- Pr2Fe2O3Se2 in I4/mmm: r²SCAN mean atomic volume 17 Å3/atom
- scheelite-type ScVO4 in I41/a, As substituting for V, 1 in 8: LAK theoretical largest gap near EF 3.016 eV, theoretical occupied-unoccupied gap 3.016 eV; vs experimental value: undoped ScVO4 (I41/amd): optical gap = 3.49 eV (77 K, lowest band of the luminescence excitation spectrum)